| Crystal | Space group | System | Method | Remark | Result | experiment |
|---|---|---|---|---|---|---|
| BGeTe | - | nanosheet | DFT (PBE) | - | work function Φ 3.59 eV | - |
| SnMoSe₄ | P2₁/m | sheared by +4.5% between the [010] and [100] axes | DFT (LDA) | - | density of states within about 0.4 eV of the Fermi energy 0.380 states/eV per atom; E_strain 6.078 meV atom⁻¹; tangential stress 1.901 GPa | - |
| copper indium oxide | R3m | - | DFT (LDA) | - | density of states within about 0.2 eV of the Fermi energy 0.351 states/eV per atom; mean Fermi speed 1.901 10⁵ m/s | - |
| CdZnSe₂ | R3m | - | DFT (LDA) | - | V/N 24.4 A^3/atom | - |
| ferrous chloride | C2/m | - | DFT (PBEsol) | not the ground state; doubtful | density of states within about 0.4 eV of the Fermi energy 1.009 states/eV per atom | - |
| InSn | P63/mmc | - | DFT (r2SCAN) | doubtful | mean Fermi speed 10.36 10⁵ m/s; total-energy difference E − E_Cmme 3.84 meV atom⁻¹ | - |
| TiPtSSe3 | P3m1 | - | DFT (LDA) | doubtful | density of states within about 0.2 eV of the Fermi energy 0.269 states/eV per atom | - |
| InGaN₂ | P3m1 | - | DFT (LDA) | doubtful: it includes the strain energy of another functional's geometry | ΔH_f -0.38 eV atom⁻¹ | - |
| La2CdGe | Amm2 | - | PET-OMat-S (machine-learned potential) | - | ΔH_f -0.55 eV atom⁻¹ | - |
| Co₂PCl | P4̄m2 | - | PW91 | - | density of states within about 0.2 eV of the Fermi energy 1.186 states/eV per atom; mean Fermi speed 1.606 10⁵ m/s; spin polarization near E_F -54.99 %; maximum spin magnetic moment on a single atom 0.688 Bohr magnetons | - |
| frankdicksonite (barium fluoride) | - | - | DFT (PBE) | - | V/N 20.7 A^3/atom | volume 19.86 Å³/atom (diffraction) |
| AgFeF₃ | Pnma | - | PBE+U | - | net spin moment 0.00 μ_B/atom | - |